crystal	symmetry	system	functional	remark	result	measured
YAl₃O₆	R3, #146	-	PBE	-	volume 9.9 Å³ per atom	-
GaSb	-	-3% axial strain in the [111] direction	rev-vdW-DF2	-	computed band gap 0.00 eV	unstrained GaSb (zincblende, F-43m): band gap 0.7 eV (300 K)
ordered Zr₀.₂₅Ti₀.₇₅O₂	C222, #21	biaxially strained by -2.4% in the (100) plane	rigid-ion Morse (force field)	-	energy relative to the unstrained cell 12.52 meV/atom; mean in-plane stress, positive in tension -7.047 GPa	-
PbSrTi₂O₆	Amm2, #38	-	PBE	-	volume 12.6 Å³ per atom	-
GeSi₂N₄	Cc, #9	-2% axial strain in the [001] direction	GFN1-xTB (tight binding)	-	energy relative to the unstrained cell 4.002 meV/atom; uniaxial stress, positive in tension -5.913 GPa	-
PTaO₄	Cmmm, #65	-	LDA	-	volume 9.3 Å³ per atom	-
SiC	P6̄m2, #187	-	PW91	doubtful: it includes the strain energy of another functional's geometry	energy of formation 1.07 eV per atom	SiC (phase not stated): formation enthalpy -65.3 kJ/mol (298 K, marked uncertain)
filled skutterudite LaRu₄P₁₂	-	biaxially strained by -0.8% in the (111) plane	r²SCAN	-	density of states within about 0.4 eV of the Fermi level 0.200 states/eV per atom; energy relative to the unstrained cell 2.341 meV/atom; mean in-plane stress, positive in tension -2.985 GPa	-
beta-NiAl	-	biaxially strained by +1% in the (001) plane	PBE	without LO-TO splitting	top optical phonon 287 cm⁻¹	-
Ni₂PdSn	Fm3̄m, #225	-	r²SCAN	-	computed band gap 0.00 eV	-
GeSn2C2	R3m	-	rev-vdW-DF2	-	volume 18.2 Å³ per atom	-
Ga₅AlN₆	P3m1, #156	biaxially strained by +1.6% in the (0001) plane	PBEsol	-	strain normal to the (0001) plane -0.779 %	-
ordered Hf₀.₇₅Ti₀.₂₅O₂	P4̄m2, #115	pressure: 16 GPa	GW (G0W0@PBE)	-	computed smallest direct gap 4.098 eV	-
PbZrO3	Amm2	-	PET-MAD-S 1.6 (machine-learned potential)	-	volume 14.6 Å³ per atom	volume 14.36 Å³/atom (diffraction)
GePb₄C₅	R3m, #160	-	r2SCAN+rVV10	-	density of states within about 0.2 eV of the Fermi level 0.421 states/eV per atom	-
Co₂Si	P6₃/mmc, #194	pressure: 16 GPa	PET-OMat-S (machine-learned potential)	-	volume 10.0 Å³ per atom	Co2Si (Pnma) at ambient pressure: volume 10.89 Å³/atom (diffraction)